crystal	symmetry	case	theory	remark	V/N [Å^3/atom]	observed
Pd	Fm-3m	-	PBEsol	-	14.6	volume 14.75 Å³/atom (diffraction)
Ag3AuSe2	No. 155	-	PBEsol	-	21.3	Ag3AuSe2 (I4132): volume 20.52 Å³/atom (diffraction)
LuYInGa	P4mm	-	r2SCAN	-	23.6	-
Ba2ZnF6	P-3m1	-1.5% uniaxial strain along [0001]	r2SCAN	-	14.4	-
C40 Ge2Ta	-	at a pressure of 15 GPa	TM	-	14.6	Ge2Ta (P6222) at ambient pressure: volume 15.79 Å³/atom (diffraction)
HgSc8ZnZr2	No. 139	uniaxial [110] strain of +2%	HSE06	-	23.6	-
Cu3Ti	No. 225	-	WC	-	12.4	-
MnTa	No. 221	-	HSE06	-	14.1	-
As2GeZn	No. 160	-	PBEsol	-	22.5	As2GeZn (I-42d): volume 22.40 Å³/atom (diffraction)
CaNiCuSi	P-6m2	-	r2SCAN	-	17.2	-
Al2LiNi	No. 225	-	r2SCAN	-	12.4	-
C4CaHgN4S4	No. 82	-	PBEsol	doubtful: two programs disagree under PBEsol	20.5	-